DFT results

rev-vdW-DF2 run on WSbBr [P-6m2] finished: V/N = 22.2 Å^3/atom
PET-OMat-S (machine-learned potential) run on ordered Ga0.5Al0.5N [P3m1, No. 156], at p = 5 GPa finished: V/N = 10.9 Å^3/atom
PBE+D3(BJ) run on ZrCl4 [P2/c] finished: V/N = 27.2 Å^3/atom; vs measured: volume 27.82 Å³/atom (diffraction)
GFN1-xTB (tight binding) run on ordered Hf0.25Ti0.75O2 [Cm, No. 8], biaxially strained by -0.5% in the (100) plane finished: V/N = 11.2 Å^3/atom
PBEsol run on ordered InP0.8Sb0.2 [R3m, No. 160], biaxially strained by -1% in the (11-20) plane finished: V/N = 26.8 Å^3/atom
MACE-MPA-0 (machine-learned potential) run on Pt2CoPdGe2Si2 [Pm, No. 6] finished: V/N = 15.0 Å^3/atom
MACE-MPA-0 (machine-learned potential) run on RbCaScN2 [P-4m2, No. 115] finished: V/N = 23.9 Å^3/atom
PBE+D3(BJ) run on WMo3S4Se4 [P3m1], -3% uniaxial strain along [11-20] finished: V/N = 18.1 Å^3/atom
vdW-DF-cx run on ZrS2 [Fm-3m] finished: V/N = 20.1 Å^3/atom
PBEsol+D3(BJ) run on ordered AlSb0.25As0.75 [P-43m, No. 215], -3% [001] uniaxial strain finished: V/N = 23.6 Å^3/atom
LDA run on Sc2Ge2Te5 [P-3m1, No. 164], biaxially strained by -1% in the (0001) plane finished: V/N = 26.8 Å^3/atom
r²SCAN+D4 run on β-quartz SiO2 finished: V/N = 13.6 Å^3/atom; vs measured: volume 13.23 Å³/atom (diffraction)
PET-MAD-S 1.6 (machine-learned potential) run on ZrGe3Si2N8 [C2, No. 5] finished: V/N = 11.2 Å^3/atom
PBE run on HfSi3O8 [C2, No. 5], -1.6% [001] uniaxial strain finished: V/N = 18.1 Å^3/atom
r²SCAN+D3(BJ) run on In3Ga2AlP6 [C2] finished: V/N = 22.6 Å^3/atom
PBEsol run on Ag3Sb [Pm-3m, No. 221] finished: V/N = 18.5 Å^3/atom; vs measured: Ag3Sb (Pmm2): volume 18.69 Å³/atom (diffraction)